orthorhombic LiVO(O2)2 (Imm2, no. 44) by DFT-PBE -> magnetic moment per atom 0.00 μB/atom
cubic NbIr3 (Pm-3m, no. 221) by DFT-PBE -> G 207 GPa, Young's modulus of elasticity 510 GPa
rhombohedral Li6AcSb3 (R-3m, no. 166) by r2SCAN+D4 -> ΔEf -0.89 eV atom⁻¹
Li12Zn5Al3 (R3m) by DFT-PBE -> magnetic moment per atom 0.00 μB/atom
tetragonal NaCrS (P4/nmm, no. 129) by DFT-r2SCAN -> ΔEf -0.79 eV atom⁻¹
orthorhombic NaYTc2O6 (Pmc21, no. 26) by r2SCAN, an upper bound -> polar well depth 37.5 meV per atom, energy barrier for polarization reversal 37.5 meV per atom
trigonal KSb (P3121, no. 152) by HSEsol -> average volume per atom 39.3 Å³ per atom [lab value: KSb (P21/c): volume 37.95 Å³/atom (diffraction)]
trigonal K2Ba4S5 (P-3m1, no. 164) by r2SCAN+rVV10 -> ΔEf -2.09 eV atom⁻¹